Hf-In compound Hf$_5$In (P-62m), (10-10)-oriented surface, 9.4 Å thick layer by DFT-HSE06 (remark: doubtful: it includes the strain energy of another functional's geometry) -> E$_{surf}$ 2.23 J m⁻²
ZrSSe (Pnma), (010) surface, 7.7 Å film by DFT-PBEsol -> E$_{vac}$ − E$_{CBM}$ 4.69 eV
titanium copper antimonide (TiCuSb) (I4/mmm), (001)-oriented surface, 13.4 Å thick layer by DFT-PBEsol -> E$_{surf}$ 0.93 J m⁻²
Zn2GaPN4 (I-4), (100) surface, 11.1 Å film by PET-MAD-S 1.6 (machine-learned potential) -> E$_{surf}$ 2.89 J m⁻²
Sc-Ni-Pt-Au compound ScNi$_2$Pt$_2$Au (Imm2) by DFT-r2SCAN -> Debye temperature from elastic constants 322.6 K
Sc-Pt-Sn compound ScPtSn (P-62m) by WC -> volume 19.2 Å³/atom [observed: ScPtSn (P-62c): volume = 19.13 Å³/atom (diffraction)]
La-In-Bi compound La$_2$InBi$_5$ (Cmmm), Hg$_{In}$ defect, 1 out of 4 by BEEF-vdW -> DOS within ~0.4 eV of E$_F$ 0.639 states/eV per atom
PtBr$_2$I$_2$ (P-1), Ga$_{Pt}$ defect, 1 out of 6 by rVV10 -> calculated largest spacing between adjacent energy levels near the Fermi level 0.630 eV, calculated ε(lowest unoccupied) − ε(highest occupied) 0.000 eV
calcium copper oxide (Ca$_2$CuO$_3$) (Immm), Zn$_{Cu}$ defect, 1 out of 5 by DFT-PBEsol -> DOS within ~0.4 eV of E$_F$ 0.133 states/eV per atom
Zr$_3$Ni$_4$BiAsSb$_2$ (I222) by SevenNet-0 (machine-learned potential) -> transverse acoustic velocity v$_T$ in polycrystalline form 2.341 km s⁻¹, Debye temperature from elastic constants 286.9 K
LuScCu$_2$O$_2$Se$_2$ (P4mm), H$_{i}^{×}$ defect, 32 atoms per supercell by DFT-HSE06 (remark: doubtful: a missing or small moment may come from starting with too little spin, or none) -> calculated largest spacing between adjacent energy levels near the Fermi level 1.603 eV, calculated ε(lowest unoccupied) − ε(highest occupied) 0.000 eV
Sc-Hf-Mo compound ScHfMo$_4$ (F-43m), Vac$_{Sc}^{×}$ defect, 24 atoms per supercell by r2SCAN+D3(BJ)-ATM+SOC -> DOS within ~0.4 eV of E$_F$ 0.916 states/eV per atom
Ga-Al compound Ga$_5$Al$_7$ (C2/m), (100)-oriented surface, 13.1 Å thick layer by DFT-HSE06 -> calculated band gap 0.00 eV
francium lithium arsenide (FrLi$_2$As), film, in (010) orientation,, roughly 14 angstroms thick, using the ordered phase's crystallographic axes, outermost lithium atoms replaced by sodium by DFT-PBEsol -> valence band maximum below the vacuum level 1.91 eV
SrTaNO$_2$ (I4cm), La$_{Sr}$ defect, 1 out of 8 by DFT-r2SCAN -> a-axis lattice constant 5.606 Å, c 8.336 Å, average distance from the impurity site to the 8 nearest atoms 2.657 Å, change in cell volume per atom -0.550 %
Hf3Zr3In (P63/m), neutral Hf vacancy, 28-atom cell, from the pure elements by DFT-HSE06 (remark: doubtful: it includes the strain energy of another functional's geometry) -> formation energy E$_f$ 2.31 eV
ordered Sn$_{0.2}$Si$_{0.8}$ (Cm), Si$_{Sn}^{×}$ defect, 30 atoms per supercell by DFT-HSE06 -> calculated largest spacing between adjacent energy levels near the Fermi level 0.725 eV, calculated ε(lowest unoccupied) − ε(highest occupied) 0.725 eV
ZrP2O6F2 (P-3), neutral F interstitial, 33-atom cell, from the pure elements by rev-vdW-DF2 -> formation energy E$_f$ 0.05 eV
lanthanum palladium copper germanide (La$_2$PdCuGe$_2$) (P-6m2), (11-20)-oriented surface, 4.3 Å thick layer by DFT-r2SCAN -> E$_{surf}$ 1.24 J m⁻²
gallium phosphide (GaP) (R-3m) by PET-MAD-S 1.6 (machine-learned potential) -> volume 20.3 Å³/atom [observed: GaP (F-43m): volume = 20.24 Å³/atom (diffraction)]
Ru-Ir-Ni-Al compound RuIr$_2$NiAl$_4$ (P4mm), (110)-oriented surface, 6.3 Å thick layer by DFT-HSE06 -> calculated band gap 0.00 eV
zirconium copper aluminum germanide (Zr$_3$CuAl$_3$Ge$_2$) (P-62m), Vac$_{Ge}^{×}$ defect, 27 atoms per supercell by DFT-PBEsol -> DOS within ~0.4 eV of E$_F$ 0.554 states/eV per atom
ScV2Ga4 (I4/mmm), (101) surface, 4.0 Å film by DFT-HSE06 -> DOS within ~0.2 eV of E$_F$ 0.561 states/eV per atom
Ta-Au compound TaAu$_2$ (Cmmm) by DFT-r2SCAN -> DOS within ~0.4 eV of E$_F$ 0.333 states/eV per atom, G$_H$ 66.66 GPa, Young's modulus (Voigt–Reuss–Hill average) 180.7 GPa, ν$_H$ 0.355, longitudinal acoustic velocity (polycrystalline average) 3.998 km s⁻¹, transverse acoustic velocity v$_T$ in polycrystalline form 1.894 km s⁻¹